Simulation summary

SevenNet-l3i5 (machine-learned potential) predicts that In₂ScYN₄ in I-4m2 has a mean atomic volume of 13.2 A^3/atom. DFT-PBEsol predicts that Al₅In₂P₇ in R3m has a CBM effective mass of 0.34 m0. MACE-MPA-0 (machine-learned potential) predicts that Be₂Cd₂S₃Se in Amm2 has a mean atomic volume of 20.4 A^3/atom. DFT-r2SCAN gives GaSc₅N₆ in P2/m a calculated E_gap of 0.70 eV. DFT-PBEsol gives CdZr₂Sc₂ in I4/mmm an elastic stiffness c33 of 107.1 GPa, an elastic stiffness c44 of 55.98 GPa, a free-carrier plasma energy averaged over all directions of 3.263 eV, a Drude ħω_p (ab-plane component) of 3.638 eV, a bare c-axis plasma frequency ωp,c of 2.337 eV and a direction-averaged resistivity scaling figure of merit (ρ0λ) of 15.81 10⁻¹⁶ Ω m². DFT-HSE06 gives AlNb₅ in Cmmm (remark: without LO-TO splitting) a top zone-centre optical mode of 326 cm⁻¹. SevenNet-0 (machine-learned potential) predicts that BaMg3S4 in P63/mmc has a formation energy from the elements of -1.47 eV atom⁻¹. DFT-PBEsol predicts that ZnHg₂Be₂S₅ in I-4m2 (uniaxially strained by -2.4% along [110]) has a lowest optical-branch frequency at the BZ center (negative for an imaginary mode) of 22.56 cm⁻¹. DFT-PBEsol predicts that Nb₃Ta in Cmcm has a ρ(300 K) of 19.5 micro-ohm cm. DFT-HSE06 predicts that NiAs-type AlAs (uniaxially strained by -1% along [0001]) (remark: without LO-TO splitting) has a top zone-centre optical mode of 423 cm⁻¹. When unstrained AlAs (zinc blende, F-43m) is measured, the highest zone-centre phonon is 363 cm⁻¹ (Raman). SOGGA gives HfGeS2 in R-3m a lowest optical-branch frequency at the BZ center (negative for an imaginary mode) of 36.36 cm⁻¹. PET-OMat-S (machine-learned potential) predicts that LuMnNO in P4/mmm (remark: not the ground state; without LO-TO splitting) has a top zone-centre optical mode of 474 cm⁻¹.